Calculated properties

- MgZn$_2$O$_3$ (space group P3m1), neutral oxygen vacancy defect ($\mathrm{Vac_{O}}$) (site 2 of 6), calculated in a cell of 36 atoms: HSEsol calculated largest spacing between adjacent energy levels near the Fermi level 2.605 eV, calculated E$_{LUMO}$ − E$_{HOMO}$ 2.605 eV [lab value: MgZn2O3 (alloy, P63mc): band gap 3.99 eV (film, optical transmission)]
- ordered Ga$_{0.2}$Al$_{0.8}$Sb (space group Imm2), (100)-oriented surface, 4.4 Å thick: DFT (PBEsol) calculated band gap 1.30 eV [lab value: Ga0.2Al0.8Sb (alloy, F-43m): band gap 1.49 eV (300 K, cast ingot, p-type 8.6e17 to 2.8e18 cm-3, optical)]
- Cu$_5$Al (space group P2/m): DFT (PBE) average DOS within approximately ±0.4 eV of the Fermi level 0.316 states/eV per atom
- orthorhombic WP$_2$, (010)-oriented surface, 16.6 Å thick: DFT (LDA) workfunction 5.13 eV